{"compound": "NbWCo₆", "space_group": "P-6m2, no. 187", "method": "DFT (PBEsol)", "a-axis length [Å]": 5.070, "unit-cell edge length c [Å]": 4.067, "crystallographic density D_x [g cm⁻³]": 11.56, "⟨d_NN⟩ [Å]": 2.455}
{"compound": "hcp Mg", "space_group": "P6₃/mmc, no. 194", "experiment": "a = 3.209, c = 5.21 Å (298 K), density 1.74 g/cm³ (cast)", "method": "DFT (PBEsol)", "a-axis length [Å]": 3.176, "unit-cell edge length c [Å]": 5.144, "crystallographic density D_x [g cm⁻³]": 1.796, "⟨d_NN⟩ [Å]": 3.159, "mean nearest-neighbour (NN) distance of magnesium for a coordination number of 12 [Å]": 3.167}
{"compound": "B2 Mg₀.₅Hg₀.₅", "experiment": "a = 3.44 Å (CsCl type)", "method": "DFT (PBEsol)", "a-axis length [Å]": 3.437, "crystallographic density D_x [g cm⁻³]": 9.196, "⟨d_NN⟩ [Å]": 2.977}
{"compound": "A7 Sb", "system": "under 1 GPa", "experiment": "Sb (A7, R-3m) at ambient pressure: a = 4.307, c = 11.273 Å (299 K); Sb (antimony, A7 (arsenic type), R-3m) at ambient pressure: density 6.7 g/cm³", "method": "DFT (PBEsol)", "a-axis length [Å]": 4.304, "unit-cell edge length c [Å]": 10.90, "crystallographic density D_x [g cm⁻³]": 6.935, "⟨d_NN⟩ [Å]": 2.927, "minimum first-shell distance around Sb [Å]": 2.927, "maximum first-shell bond length around antimony [Å]": 3.246}
{"compound": "D022-TiGa₃", "space_group": "I4/mmm, no. 139", "system": "+0.5% biaxial strain parallel to (001)", "experiment": "unstrained TiGa3 (D022, I4/mmm): a = 3.789, c = 8.734 Å", "method": "DFT (PBEsol)", "a-axis length [Å]": 3.764, "unit-cell edge length c [Å]": 8.655, "crystallographic density D_x [g cm⁻³]": 6.962, "⟨d_NN⟩ [Å]": 2.662, "minimum first-shell distance around Ga [Å]": 2.662, "maximum first-shell bond length around gallium [Å]": 2.868}
{"compound": "AlB2-type ScB₂", "space_group": "P6/mmm, no. 191", "experiment": "a = 3.147, c = 3.516 Å (AlB2 type, 298 K), density 3.665 g/cm³ (AlB2 type, calculated from lattice constants, X-ray)", "method": "DFT (PBEsol)", "a-axis length [Å]": 3.126, "unit-cell edge length c [Å]": 3.484, "crystallographic density D_x [g cm⁻³]": 3.749, "⟨d_NN⟩ [Å]": 2.039}
{"compound": "NbCu", "space_group": "P6₃/mmc, no. 194", "method": "DFT (r2SCAN)", "a-axis length [Å]": 4.009, "unit-cell edge length c [Å]": 4.689, "crystallographic density D_x [g cm⁻³]": 7.960, "⟨d_NN⟩ [Å]": 2.470}
{"compound": "zinc-blende ZnSe", "space_group": "F-43m", "system": "at 0.5 GPa", "experiment": "ZnSe (stilleite, cubic, F-43m) at ambient pressure: density 5.263 g/cm³ (298 K, X-ray cell volume); ZnSe (zinc blende, F-43m) at ambient pressure: a = 5.667 Å (300 K)", "method": "DFT (PBEsol)", "a-axis length [Å]": 5.625, "crystallographic density D_x [g cm⁻³]": 5.389, "⟨d_NN⟩ [Å]": 2.435, "minimum first-shell distance around Zn [Å]": 2.435, "maximum first-shell bond length around zinc [Å]": 2.435, "relative change in volume ΔV/V_0 [%]": -0.723}
{"compound": "GaAlN2", "space_group": "P4/mmm", "system": "+1.5% uniaxial strain along [110]", "method": "DFT (PBEsol)", "a-axis length [Å]": 2.944, "unit-cell edge length c [Å]": 4.128, "crystallographic density D_x [g cm⁻³]": 5.788, "⟨d_NN⟩ [Å]": 2.062, "minimum first-shell distance around Ga [Å]": 2.062, "maximum first-shell bond length around gallium [Å]": 2.102}
{"compound": "marcasite-type FeSe2", "space_group": "Pnnm", "system": "-2% uniaxial strain along [001]", "experiment": "FeSe2 (oP6, Pnnm): a = 4.8 Å (on the paper's own axes); unstrained FeSe2 (marcasite, Pnnm): density 7.12 g/cm³ (X-ray diffraction)", "method": "DFT (PBEsol)", "a-axis length [Å]": 4.764, "unit-cell parameter b [Å]": 5.705, "unit-cell edge length c [Å]": 3.478, "crystallographic density D_x [g cm⁻³]": 7.510, "⟨d_NN⟩ [Å]": 2.330, "minimum first-shell distance around Se [Å]": 2.330}
{"compound": "B1 CaS", "system": "under 1 GPa", "experiment": "CaS (Fm-3m) at ambient pressure: a = 5.69 Å (powder, X-ray diffraction); CaS (oldhamite, Fm-3m) at ambient pressure: density 2.58 g/cm³ (specific gravity)", "method": "DFT (PBEsol)", "a-axis length [Å]": 5.602, "crystallographic density D_x [g cm⁻³]": 2.725, "⟨d_NN⟩ [Å]": 2.801, "minimum first-shell distance around Ca [Å]": 2.801, "maximum first-shell bond length around calcium [Å]": 2.801, "relative change in volume ΔV/V_0 [%]": -1.565}
{"compound": "B1 SrSe", "system": "under 2 GPa", "experiment": "SrSe (Fm-3m) at ambient pressure: density 4.54 g/cm³; SrSe (NaCl type, Fm-3m) at ambient pressure: a = 6.24 Å", "method": "DFT (PBEsol)", "a-axis length [Å]": 6.107, "crystallographic density D_x [g cm⁻³]": 4.858, "⟨d_NN⟩ [Å]": 3.054, "minimum first-shell distance around Se [Å]": 3.054, "maximum first-shell bond length around selenium [Å]": 3.054, "relative change in volume ΔV/V_0 [%]": -3.966}